Calculated properties

* hexagonal tungsten carbide (P-6m2, no. 187), same cell size and shape as WN: DFT-PBE DOS within ~0.2 eV of E_F 0.127 states/eV per atom
* indium monosulfide (Fm-3m, no. 225): DFT (r2SCAN) B_0 66 GPa
* LiBrF6 (R-3, no. 148): DFT-PBEsol direction-averaged optical dielectric constant 2.250, isotropically averaged refractive index n(λ → ∞) 1.500, birefringence Δn (n_e − n_o) 0.083
* Ca3In2 (P4/mbm): AM05 (remark: doubtful) DOS within ~0.2 eV of E_F 0.655 states/eV per atom
* tau-Nb2Co21B6: DFT-PBE net magnetization 0.6 μB per atom
* Ga5InAsSb5 (Pmm2, no. 25): PET-OMat-S (machine-learned potential) volume per atom 30 Å³/atom
* RuFe (Pm-3m, no. 221): PET-OMat-S (machine-learned potential) isotropic aggregate V_P 5.507 km s⁻¹, S-wave velocity of the polycrystalline material 3.014 km s⁻¹, Debye temperature derived from elastic moduli 426.0 K
* Au4SrP2 (R-3m, no. 166): DFT (LDA) DOS within ~0.2 eV of E_F 0.226 states/eV per atom
* TiVRe (Imma, no. 74): PET-OMAD-S (machine-learned potential) volume per atom 15 Å³/atom
* SrPd2As2 (P4/mmm, no. 123): DFT-PBE softest optical mode frequency at q = 0 (negative if unstable) 86.18 cm⁻¹
* wurtzite BeSe (P63mc): GFN1-xTB (tight binding) Hill-averaged shear modulus G_H 69.36 GPa, E_VRH 165.1 GPa, C11 187.9 GPa, C12 48.64 GPa, C13 26.42 GPa, C33 219.8 GPa
* Al3Ni (Pm-3m, no. 221): MACE-MPA-0 (machine-learned potential) volume per atom 14 Å³/atom
* ordered Al0.5In0.5N (Pm, no. 6), Pm site ordering, fraction of unlike pairs = 56%: PET-OMAD-S (machine-learned potential) (remark: doubtful: the cells may differ in a second way, such as a distortion that only some of them made, so their differences needn't come from the stated change) volume per atom 11 Å³/atom
* CdHgS2 (P3m1): HSE06@PBE theoretical E_gap 1.0 eV
* Ni4AgCuBi2 (Pm, no. 6): PET-OMat-S (machine-learned potential) (remark: doubtful: it relaxed to a cell whose proportions differ from the given one's by over 8%; without LO-TO splitting) ω_max(Γ) 243 cm⁻¹
* anatase titanium dioxide (I41/amd, no. 141), -1% (001) biaxial strain: DFT-PBEsol (remark: without LO-TO splitting) ω_max(Γ) 645 cm⁻¹; vs expt.: unstrained TiO2 (anatase, I41/amd): highest zone-centre phonon = 639 cm⁻¹ (powder, Raman)